GGA-PBEsol gives SnTl₂F₆ (space group P3̄m1) (window: 120 400) a dominant Raman peak position (120–400 cm⁻¹ window) of 206 cm⁻¹, a Raman efficiency of the most intense line between 120 and 400 cm⁻¹ of 38.2 10⁻⁹ per cm and steradian, a total Raman scattering efficiency in the 120–400 cm⁻¹ range (excluding LO modes) of 40.4 10⁻⁹ per cm and steradian, an area of the dominant Raman band in the 120–400 cm⁻¹ window normalised to the whole-spectrum area of 12 % and a maximum phonon frequency ω_max at the Gamma point (no NAC) of 533 cm⁻¹.
r²SCAN gives Zn2PBr (space group Pna21) an enthalpy of formation of -0.57 eV per atom.
phonons alone in PBEsol, at 300 K gives Hf₂Si (space group I4/mcm) an electron mean free path at room temperature of 9.4 nm.
r²SCAN gives Sn₂Al₂Ba₃ (space group Immm) an average volume per atom of 36.1 Å³/atom. Measurements on Sn2Al2Ba3 (Immm) find a volume of 35.41 Å³/atom (diffraction).
r²SCAN predicts that Nd3Te4 (space group I4/mmm) has an average volume per atom of 36.1 Å³/atom. When Nd3Te4 (I-43d) is measured, the volume is 29.95 Å³/atom (diffraction).
r²SCAN gives Ni₂HoBaO₆ (space group P4/mmm) an average volume per atom of 10.9 Å³/atom.
phonons alone in r²SCAN, at 300 K predicts that perovskite-type Rh₃ScB has a mean free path of conduction electrons at room temperature with the r2SCAN meta-GGA of 5.1 nm.
r²SCAN+D4 predicts that Bi₂Sb₂Te₂S (space group R3̄m) has a density of 6.87 g cm⁻³ and a DOS at the Fermi level of 0.00 per eV per atom.